Simulation summary

[GFN1-xTB (tight binding)] GaAl7P8 (Pm), -2% uniaxial strain along [010]: energy relative to the unstrained cell = 2.864 meV/atom, uniaxial stress, positive in tension = -2.171 GPa
[WC] Zn3Be2S3Se2 (R3m): energy of formation = -0.7 eV per atom
[GW (G₀W₀@PBEsol)] 4H diamond (C) (P63/mmc), +1.6% strain along the [0001] axis, no transverse cell relaxation: theoretical smallest direct gap = 6.741 eV [observed: unstrained C (diamond, Fd-3m): smallest direct gap = 7.3 eV (Γ25'v to Γ15c)]
[PBE+D3(BJ)] SiC (P3m1), biaxial ε∥ = +1.5%, (10-10) plane: mean electron mass = 0.36 electron masses [observed: unstrained SiC (alpha, wurtzite, P63mc): electron mass = 0.6 m_e (300 K)]
[HSE06 hybrid DFT] SrPbTi2O6 (I-42m): theoretical band gap = 3.1 eV [observed: Pb0.5Sr0.5TiO3 (alloy): optical gap = 3.55 eV (film)]
[DFT-LDA] Ti2CSe2 (I4/mmm), external pressure of 6 GPa (remark: doubtful): density of states within about 0.2 eV of the Fermi level = 0.411 states/eV per atom
[PET-OMAD-S (machine-learned potential)] MoNbN2 (P-3m1), biaxial ε∥ = +2%, (11-20) plane: energy relative to the unstrained cell = 16.98 meV/atom, mean in-plane stress, positive in tension = 13.11 GPa
[r²SCAN+rVV10] hcp Y (P63/mmc), -1.5% uniaxial strain along [11-20]: volume = 33 Å³ per atom [observed: unstrained Y (P63/mmc): volume = 33.01 Å³/atom (diffraction)]
[SCAN] Ni2CoIrSi4 (Pm), biaxial ε∥ = -2.4%, (001) plane: density of states within about 0.2 eV of the Fermi level = 0.320 states/eV per atom
[MS2] Sn3GeO8 (C2/m): hole mass (harmonic mean over directions) = 1.450 m_e
[DFT (PBEsol)] T′-CuLa2O4 (I4/mmm): volume = 14 Å³ per atom [observed: CuLa2O4 (Cmce): volume = 13.58 Å³/atom (diffraction)]
[DFT (PBEsol)] L11 CuNi: mean Fermi velocity = 3.515 10⁵ m/s, largest spin moment on one atom = 0.202 μB